Calculated properties

monoclinic Na3AgAu2F6 [C2/m, no. 12] / r2SCAN meta-GGA / atomic volume: 15 A^3/atom
ScSCl [Pmmn] / r2SCAN+rVV10 / atomic volume: 23 A^3/atom
rhombohedral niobium disulfide [R-3m, no. 166], at 1.5 GPa / HSE06+D3(BJ) / atomic volume: 18 A^3/atom
orthorhombic CaZnGa2Al [F222, no. 22] / HSE06 hybrid DFT / atomic volume: 20 A^3/atom
rhombohedral In2Al3As3P2 [R3m, no. 160], ε_biax = -1% in the (0001) plane / r2SCAN meta-GGA / atomic volume: 24 A^3/atom
K2HfCl2Br4 [C2/m] / SevenNet-l3i5 (machine-learned potential) / atomic volume: 34 A^3/atom
MgP4 [P21/c], at 7.5 GPa / PET-MAD-S 1.6 (machine-learned potential) / atomic volume: 18 A^3/atom; vs measured: MgP4 (P21/c) at ambient pressure: volume = 19.46 Å³/atom (diffraction)
tetragonal Mn2NiAl3 [P4/mmm, no. 123] / HSE06 hybrid DFT (remark: doubtful) / atomic volume: 14 A^3/atom
monoclinic lanthanum disilicate [C2/m, no. 12] / vdW-DF3-opt2 / atomic volume: 15 A^3/atom; vs measured: La2Si2O7 (P-1): volume = 13.17 Å³/atom (diffraction)
tetragonal KNaAl2Si2 [P4mm, no. 99] / r2SCAN meta-GGA / atomic volume: 23 A^3/atom
trigonal Pd2AgSn2 [P-3m1, no. 164] / HISS+SOC / atomic volume: 20 A^3/atom
orthorhombic Sc4ZnCd3Sn4 [Imm2, no. 44] / DFT (PBEsol) / atomic volume: 21 A^3/atom
monoclinic Cs2KAg3C6 [C2/m, no. 12] / PET-OMAD-S (machine-learned potential) / atomic volume: 28 A^3/atom
cubic NbRu2Al [Fm-3m, no. 225], ε_biax = +0.5% in the (001) plane / r2SCAN meta-GGA / atomic volume: 15 A^3/atom; vs measured: unstrained NbRu2Al (Fm-3m): volume = 14.43 Å³/atom (diffraction)
trigonal SnSi3 [P3m1, no. 156], -1% strain applied along the [0001] axis / GFN1-xTB (tight binding) / atomic volume: 24 A^3/atom
orthorhombic GdNi4Sn [Cmmm, no. 65] / r2SCAN meta-GGA / atomic volume: 15 A^3/atom
cubic LiVCoAl [F-43m, no. 216], ε_biax = +1.2% in the (001) plane / PET-OMat-S (machine-learned potential) / atomic volume: 12 A^3/atom
SrNiSn3 [Fmm2] / HSE06 hybrid DFT / atomic volume: 24 A^3/atom; vs measured: SrNiSn3 (I4mm): volume = 24.44 Å³/atom (diffraction)
hexagonal NiSn [P6_3/mmc, no. 194], -1.5% strain applied along the [0001] axis / DFT (PBEsol) / atomic volume: 17 A^3/atom; vs measured: unstrained NiSn (P63/mmc): volume = 18.18 Å³/atom (diffraction)
orthorhombic Al5P2As2Sb [Imm2, no. 44], at 4 GPa / PET-OMAD-S (machine-learned potential) / atomic volume: 22 A^3/atom
trigonal RbLiSnCl6 [P312, no. 149], at 2 GPa / r2SCAN meta-GGA / atomic volume: 27 A^3/atom
cubic vanadium carbide / DFT-LDA / atomic volume: 9 A^3/atom; vs measured: volume = 9.14 Å³/atom (diffraction)
trigonal LaZrSbO6 [P312, no. 149] / MACE-MPA-0 (machine-learned potential) / atomic volume: 15 A^3/atom
tetragonal Y4LiZn [P4/mmm, no. 123] / r2SCAN+D3(BJ)+SOC / atomic volume: 27 A^3/atom
tetragonal CrMn2Pt [P4/mmm, no. 123] / PET-OMat-S (machine-learned potential) / atomic volume: 14 A^3/atom
orthorhombic Y2Co2Cu [Immm, no. 71] / HSE06 hybrid DFT (remark: doubtful: the cell isn't fully relaxed) / atomic volume: 19 A^3/atom
cubic titanium carbide / r2SCAN+rVV10 / atomic volume: 10 A^3/atom; vs measured: volume = 10.13 Å³/atom (diffraction)
MgLaPdAg [R3m] / DFT-LDA / atomic volume: 21 A^3/atom
Ga2Al2P3Sb [C2], at 3 GPa / PET-OMat-S (machine-learned potential) / atomic volume: 22 A^3/atom
cubic CdLaAuGa [F-43m, no. 216] / DFT-LDA / atomic volume: 21 A^3/atom
orthorhombic TiV2Ga3 [Cmmm, no. 65], +2.4% strain applied along the [010] axis / r2SCAN+SOC / atomic volume: 14 A^3/atom
layered hexagonal MgMoN2, ε_biax = +3% in the (0001) plane / SevenNet-0+D3(BJ) (machine-learned potential) / atomic volume: 10 A^3/atom; vs measured: unstrained MgMoN2 (P63/mmc): volume = 9.68 Å³/atom (298 K, diffraction)